Calculated properties

formula & symmetry & system & method & computed min. direct gap [eV] & measured \\
\hline
2H-molybdenum(IV) telluride & P6_3/mmc & free-standing 2D crystal, layer count 3 & HSE06@PBE & 1.507 & bulk MoTe2 (P63/mmc): smallest direct gap = 1.06 eV (spectroscopic ellipsometry) \\